Formula	Space group	Case	Theory	Remark	Result	measured
In4TeSeS2	P1	Cm order with 30% unlike pairs	HSE06+D3	-	energy difference ΔE with respect to the Cm arrangement having 50% dissimilar-atom pairs 9.250 meV/atom	-
HfSiSe	P4/nmm	+2% (100) biaxial strain	r²SCAN	-	c-axis lattice parameter 8.499 Å; density ρ 8.537 g/cm³; mean distance to the closest neighbouring atom 2.692 Å; shortest Si nearest-neighbour distance 2.557 Å; distance from Si to its farthest first-shell neighbor 2.793 Å; strain along the (100) plane normal -1.383 %	unstrained HfSiSe (P4/nmm): a = 3.63, c = 8.32 Å; unstrained HfSiSe (tetragonal, P4/nmm): density = 8.65 g/cm³ (X-ray density)
CrFe₂Ni₉	P4/mmm	-	PBEsol	-	formation energy per atom -0.05 eV atom⁻¹	-
InNbS₃	P2₁/m	-	HSE06+D3(BJ)	-	DOS within ~0.2 eV of EF 0.139 states/eV per atom	-
ordered SnS₀.₅Se₁.₂₅Te₀.₂₅	P3m1	-	r²SCAN	-	reflectance at 589 nm 32.25 %; n at 589 nm 3.441; extinction coefficient κ (λ = 589 nm) 0.772; n at 193 nm 1.770; extinction coefficient κ (λ = 193 nm) 2.528	-
hemusite (Cu₆SnMoS₈)	-	at p = 2 GPa	HSE06	-	calculated VBM–CBM gap 1.73 eV	-
Co₂Au₅Si	Pbam	-	HISS	-	DOS within ~0.4 eV of EF 0.267 states/eV per atom; spin polarisation near the Fermi level -16.07 %; largest single-site spin moment (m_max) 1.869 μB	-
BSe	Fmm2	-	vdW-DF3-opt1	-	V/N 16.2 Å³/atom	-
Ti₅CN₄	R-3m	-	MACE-MPA-0 (machine-learned potential)	-	V/N 9.7 Å³/atom	-
PtCuZn₄	C2/m	-	rev-vdW-DF2	-	DOS within ~0.2 eV of EF 0.301 states/eV per atom	-
Cd₃Pb₂Se₃TeS	Cm	-	r²SCAN	-	V/N 32.9 Å³/atom	-
FePtPdCo	I-4m2	-	PBEsol	doubtful	magnetocrystalline anisotropy energy E_MCA (positive favors an easy axis) 0.644 meV/atom; MAE per unit volume (positive for easy-axis anisotropy) 7.907 MJ/m³	-